Computed values

wurtzite InSb (space group P63mc), -1.2% uniaxial strain along [0001] by MS-PBEl => atomic volume 35 Å³ per atom; vs expt.: unstrained InSb (F-43m): volume = 33.85 Å³/atom (diffraction)
Al₃Ir₂ (space group #139), on the lattice of Co2Al3 by WC => average DOS within approximately ±0.2 eV of the Fermi level 0.573 states/eV per atom